Simulation summary

| Formula | Space group | Case | Method | Remark | Result | expt. |
|---|---|---|---|---|---|---|
| nitratine (NaNO$_{3}$) | - | shear strain of +1.5% between the [0001] and [11$\bar{2}$0] directions | HSE06@PBE | - | calculated band gap 5.21 eV | - |
| ordered Sn$_{0.25}$Ge$_{0.75}$ | P$\bar{4}$m2, tetragonal | P$\bar{4}$m2 atomic arrangement | WC | - | density of states within about 0.4 eV of the Fermi level 0.094 states/eV per atom | - |
| tetragonal ZrO$_{2}$ | - | +2.4% equibiaxial strain in (001) | rigid-ion Morse (force field) | doubtful; without LO-TO splitting | top optical phonon 725 cm-1 | unstrained ZrO2 (tetragonal, P42/nmc): highest zone-centre phonon = 648 cm⁻¹ (powder, Raman spectroscopy) |
| strontium scandium rhenium oxide Sr$_{2}$ScReO$_{6}$ | Fm$\bar{3}$m, cubic | +1.5% equibiaxial strain in (001) | SevenNet-l3i5 (machine-learned potential) | - | volume 13.6 Å³/atom | - |
| cesium hydride CsH | Pm$\bar{3}$m, cubic | - | GGA-PBE | - | volume 28.2 Å³/atom | CsH (Fm-3m): volume = 32.40 Å³/atom (diffraction) |
| MgMnSeTe | Pm | +2% uniaxial strain along [001] | HSE | - | calculated smallest direct gap 1.026 eV; largest spin moment on one atom 4.461 μB | - |
| Sn$_{3}$Se$_{4}$S$_{2}$ | - | sheet, -1% in-plane uniaxial strain perpendicular to the shortest lattice vector | GGA-PBE | - | ionization energy 6.20 eV | - |
| SnGeSeTe | Pmn2$_{1}$, orthorhombic | +2% axial strain along [001] at fixed cross-section | HSE06@PBE | - | calculated smallest direct gap 1.007 eV | - |